Simulation summary

r²SCAN gives In2NP (space group P3m1) (+1.6% equibiaxial strain in (10-10), other strain components zero) a D(E) averaged from about 0.2 eV below to about 0.2 eV above E_F of 0.103 states/eV per atom, a strain energy per atom of 6.361 meV/atom and an average in-plane stress (tensile positive) of 3.158 GPa.
GGA-PBE gives AgCo3 (space group Pm-3m) (on the lattice of RhCo3) a D(E) averaged from about 0.2 eV below to about 0.2 eV above E_F of 1.085 states/eV per atom, a mean Fermi speed of 3.152 10⁵ m/s, a spin polarisation of the electronic states near the Fermi level of -74.65 %, a G_VRH of 92.33 GPa, an E_VRH of 242.5 GPa and a second-order elastic constant C11 of 290.7 GPa.
GGA-PBE predicts that ZrNbSi2 (space group Pmmm) has a D(E) averaged from about 0.2 eV below to about 0.2 eV above E_F of 0.568 states/eV per atom and a mean Fermi speed of 5.171 10⁵ m/s.
GGA-PBE gives Rh (space group Fm-3m) a D(E) averaged from about 0.2 eV below to about 0.2 eV above E_F of 1.177 states/eV per atom and a mean Fermi speed of 6.749 10⁵ m/s.
DFT-LDA gives HfWN2 (space group P-6m2) (+2% isotropic strain within the (10-10) plane) a D(E) averaged from about 0.2 eV below to about 0.2 eV above E_F of 0.155 states/eV per atom, a mean Fermi speed of 3.202 10⁵ m/s, a strain energy per atom of 17.89 meV/atom and an average in-plane stress (tensile positive) of 13.05 GPa.
AM05 predicts that Mg7Ti (space group P-6m2) (+0.75% isotropic strain within the (0001) plane) has a D(E) averaged from about 0.2 eV below to about 0.2 eV above E_F of 0.674 states/eV per atom, a spin polarisation of the electronic states near the Fermi level of 6.56 % and a largest atomic spin magnetic moment of 1.186 Bohr magnetons.
GGA-PBE gives Fe5Ni (space group Cmmm) (-0.75% isotropic strain within the (001) plane) a D(E) averaged from about 0.2 eV below to about 0.2 eV above E_F of 0.859 states/eV per atom, a spin polarisation of the electronic states near the Fermi level of -52.07 %, a largest atomic spin magnetic moment of 2.628 Bohr magnetons, a strain energy per atom of 1.570 meV/atom and an average in-plane stress (tensile positive) of -2.538 GPa.
DFT-LDA gives Ca2In3As3 (space group P4mm) (ε = +1% along [110], all other strain components zero) a D(E) averaged from about 0.2 eV below to about 0.2 eV above E_F of 0.285 states/eV per atom.
GGA-PBE gives YTiO3 (space group Pm-3m) (on the lattice of YAlO3) a D(E) averaged from about 0.2 eV below to about 0.2 eV above E_F of 0.320 states/eV per atom.
GGA-PBEsol gives RhAl4 (space group I4/m) a D(E) averaged from about 0.2 eV below to about 0.2 eV above E_F of 0.359 states/eV per atom.
MS2 predicts that magnesium tin nitride (space group P-6m2) (remark: doubtful) has a D(E) averaged from about 0.2 eV below to about 0.2 eV above E_F of 0.036 states/eV per atom.
r2SCAN+rVV10 predicts that WVS2Se2 (space group P-6m2) has a D(E) averaged from about 0.2 eV below to about 0.2 eV above E_F of 0.269 states/eV per atom, a spin polarisation of the electronic states near the Fermi level of -47.52 % and a largest atomic spin magnetic moment of 0.968 Bohr magnetons.
GGA-PBE gives CsGaOSe (space group Pmm2) a D(E) averaged from about 0.2 eV below to about 0.2 eV above E_F of 0.201 states/eV per atom and a mean Fermi speed of 3.386 10⁵ m/s.
GGA-PBE gives HfTa2Mo2C5 (space group C2/m) (+3% [100]/[010] shear strain) a D(E) averaged from about 0.2 eV below to about 0.2 eV above E_F of 0.308 states/eV per atom, a strain energy per atom of 7.653 meV/atom and a tangential stress of 7.334 GPa.
SCAN gives SrMnPb2 (space group I4/mmm) (remark: not the ground state) a D(E) averaged from about 0.2 eV below to about 0.2 eV above E_F of 0.502 states/eV per atom, a spin polarisation of the electronic states near the Fermi level of 15.82 % and a largest atomic spin magnetic moment of 4.122 Bohr magnetons.
rSCAN gives AuGaSSe (space group Cm) (remark: doubtful) a D(E) averaged from about 0.2 eV below to about 0.2 eV above E_F of 0.092 states/eV per atom.
DFT-LDA gives VPtSe2Te2 (space group Pm) (remark: doubtful) a D(E) averaged from about 0.2 eV below to about 0.2 eV above E_F of 0.532 states/eV per atom and a spin polarisation of the electronic states near the Fermi level of 46.04 %.
GGA-PBE predicts that NbNi3 (space group Pmmn) (-3% biaxial strain in the (001) plane, other dimensions held) has a D(E) averaged from about 0.2 eV below to about 0.2 eV above E_F of 0.616 states/eV per atom, a strain energy per atom of 37.56 meV/atom and an average in-plane stress (tensile positive) of -16.89 GPa.
GGA-PBEsol predicts that Ti2SeS (space group Imm2) (remark: doubtful) has a D(E) averaged from about 0.2 eV below to about 0.2 eV above E_F of 0.211 states/eV per atom.
GGA-PBE gives Sb2GaAs3 (space group Imm2) (cell parameters taken from In2GaAs3) a D(E) averaged from about 0.2 eV below to about 0.2 eV above E_F of 0.541 states/eV per atom.
GGA-PBE gives Hf3TiGe4 (space group Cmmm) a D(E) averaged from about 0.2 eV below to about 0.2 eV above E_F of 0.273 states/eV per atom.
DFT-LDA gives orthorhombic copper germanium selenide (+0.5% isotropic strain within the (001) plane) a D(E) averaged from about 0.2 eV below to about 0.2 eV above E_F of 0.168 states/eV per atom, a strain energy per atom of 0.223 meV/atom and an average in-plane stress (tensile positive) of 0.332 GPa.
GGA-PBEsol predicts that PdPtS2 (space group R3m) has a D(E) averaged from about 0.2 eV below to about 0.2 eV above E_F of 0.552 states/eV per atom and a mean Fermi speed of 5.759 10⁵ m/s.
r²SCAN predicts that L12 Ni3Fe (space group Pm-3m) has a D(E) averaged from about 0.2 eV below to about 0.2 eV above E_F of 0.586 states/eV per atom, a spin polarisation of the electronic states near the Fermi level of -58.49 % and a largest atomic spin magnetic moment of 3.135 Bohr magnetons. When Ni3Fe (Pm-3m) is measured, the ordered moment is 2.75 μB (for Fe, neutron diffraction).